First-principles data

r2SCAN run on rhombohedral Ga2O6PtSr [R-3, #148] finished: calculated smallest direct gap = 3.099 eV
DSH run on monoclinic C20H12I2N4O4 [Cc, #9] finished: calculated smallest direct gap = 3.243 eV
HISS run on orthorhombic OSZr [Pnma, #62] finished: calculated smallest direct gap = 3.631 eV, hole mass (harmonic mean over directions) = 0.752 m_e
HSE06 run on rhombohedral AuF6I [R-3, #148] finished: calculated smallest direct gap = 2.735 eV, hole mass (harmonic mean over directions) = 0.475 m_e
HSEsol run on SrAgSb [P-6m2] finished: calculated smallest direct gap = 0.719 eV
HSEsol run on trigonal S8Sn3Ti [P3m1, #156] finished: calculated smallest direct gap = 1.401 eV
PBEsol run on orthorhombic hafnium titanate [Cmmm, #65] finished: calculated smallest direct gap = 2.213 eV
HSE06+D3(BJ) run on orthorhombic silicon monophosphide finished: calculated smallest direct gap = 2.010 eV; vs lab value: band gap 1.71 eV
LDA run on cubic barium hexafluorostannate [Fm-3m, #225], biaxially strained by +0.8% in the (111) plane finished: calculated smallest direct gap = 5.675 eV
SOGGA11-X run on orthorhombic AtBr2I [Cmc21, #36], external pressure of 4 GPa finished: calculated smallest direct gap = 2.608 eV
HSE06 run on KNbO3 [Amm2] finished: calculated smallest direct gap = 4.229 eV
mTASK run on monoclinic C4H10 [P21/c, #14], external pressure of 2 GPa finished: calculated smallest direct gap = 12.17 eV